Crystal & Space group & System & Theory & Remark & Highest-frequency Γ mode without LO–TO splitting [cm-1] & lab value \\
\hline
WRu2Ni & P4/mmm & +2% strain along the [001] axis, no transverse cell relaxation & r2SCAN & doubtful: differences from other cells or methods may come from unequal k-meshes, smearings or other settings; without LO-TO splitting & 225 & - \\
InB3SbAs3 & Pm & - & HSE06 & without LO-TO splitting & 679 & - \\
CuAsS2 & Pnma & - & PBEsol & without LO-TO splitting & 360 & - \\
SrMgGaGe2 & I-4m2 & - & r2SCAN & without LO-TO splitting & 259 & - \\
NiAs-type RhBi & - & - & MACE-MPA-0 (machine-learned potential) & without LO-TO splitting & 130 & - \\
NbMoSSe3 & P3m1 & - & GFN1-xTB (tight binding) & doubtful: it relaxed to a cell whose proportions differ from the given one's by over 8%; without LO-TO splitting & 350 & - \\
2H-SiGe & - & - & GFN1-xTB (tight binding) & without LO-TO splitting & 333 & Si0.5Ge0.5 (diamond-type random alloy, Fd-3m): highest zone-centre phonon 490 cm⁻¹ (film, 300 K, Raman scattering) \\
Ti6Sn2O & Fm-3m & - & PET-OMat-S (machine-learned potential) & without LO-TO splitting & 420 & - \\
V3C2N & Immm & - & HISS & without LO-TO splitting & 728 & - \\
PbHg4Se2Te3 & R3m & - & MACE-MPA-0 (machine-learned potential) & without LO-TO splitting & 143 & - \\
CdZn6S7 & R3m & - & MACE-MPA-0 (machine-learned potential) & without LO-TO splitting & 322 & - \\
TiRu2Sb & P4/mmm & - & PET-MAD-S 1.6 (machine-learned potential) & without LO-TO splitting & 227 & - \\
YCuOTe & P4/nmm & at 5 GPa & r2SCAN & without LO-TO splitting & 514 & - \\
Zn4STe3 & Amm2 & - & PBEsol & without LO-TO splitting & 267 & - \\
CdZn3Se2Te2 & Cm & +2.4% isotropic strain within the (001) plane & r2SCAN & without LO-TO splitting & 197 & - \\
NiV & Pm-3m & - & HSE06 & without LO-TO splitting & 286 & - \\
TiSi2-type RuAl2 & - & under uniaxial strain of -0.75% in the [010] direction & r2SCAN & without LO-TO splitting & 476 & - \\
Sr2AuIn3 & Cm & - & PET-OMat-S (machine-learned potential) & without LO-TO splitting & 142 & - \\
MoSSe & Cm & +0.75% isotropic strain within the (100) plane & CHGNet 0.3.0+D3(BJ) (machine-learned potential) & without LO-TO splitting & 386 & MoSSe (Janus 2H-type monolayer, P3m1): highest zone-centre phonon 444 cm⁻¹ (monolayer, 10 K, Raman) \\
TiSSe & P3m1 & - & rVV10 & without LO-TO splitting & 353 & - \\
Sc2AuGa3 & P3m1 & - & PBEsol & without LO-TO splitting & 248 & - \\
Ba2SrGa2O6 & C2/m & - & PBEsol & without LO-TO splitting & 736 & - \\
Zr5Ga & Cmmm & - & PET-OMat-S (machine-learned potential) & without LO-TO splitting & 186 & - \\
Heusler HfPd2Sn & Fm-3m & - & HISS+SOC & without LO-TO splitting & 148 & - \\
CsInSe & Cmcm & - & LDA & without LO-TO splitting & 184 & - \\
WAs2 & C2/m & +0.5% isotropic strain within the (001) plane & CHGNet 0.3.0 (machine-learned potential) & without LO-TO splitting & 192 & - \\
CuSnBi & F-43m & - & PBEsol+D3(BJ) & without LO-TO splitting & 126 & - \\
Hg3Zn2Se5 & Imm2 & - & Stillinger-Weber (force field) & without LO-TO splitting & 308 & - \\
AgCuIn2Te4 & I-42m & - & N12 & without LO-TO splitting & 171 & - \\
Cd3ZnSeTe3 & Pmm2 & - & PET-OMAD-S (machine-learned potential) & without LO-TO splitting & 184 & - \\
HfMnAu4 & P4/mmm & at 16 GPa & r2SCAN & without LO-TO splitting & 216 & - \\
CuLi & Pm-3m & using the PdLi cell parameters & LDA & without LO-TO splitting & 385 & - \\